Calculated properties

When Hf2MnPd in Fm-3m, No. 225 is calculated with vdW-DF-cx, the atomic volume is 16 Å³ per atom.
When KRbTe in F-43m, No. 216 is calculated with r²SCAN, the atomic volume is 49 Å³ per atom.
When CuS in P63mc, No. 186 (-2.4% biaxial strain in the (0001) plane) is calculated with PBEsol, the atomic volume is 16 Å³ per atom. Experimentally, unstrained CuS (P63/mmc) has a volume of 16.82 Å³/atom (55 K, diffraction).
We ran r²SCAN on CuAl in P42/mmc and found that its atomic volume is 13 Å³ per atom. In the lab, CuAl (C2/m) shows a volume of 14.03 Å³/atom (diffraction).
We ran PBEsol on ScCuSn in P63mc, No. 186 and found that its atomic volume is 19 Å³ per atom.
When AgCu5 in Cmmm, No. 65 is calculated with HSE06, the atomic volume is 13 Å³ per atom.
When Sc5AlN6 in P2/m, No. 10 is calculated with optPBE-vdW, the atomic volume is 11 Å³ per atom.
When B2 CoHf in Pm-3m is calculated with HSE06 (remark: not the ground state), the atomic volume is 17 Å³ per atom. As measured, it has a volume of 15.84 Å³/atom (diffraction).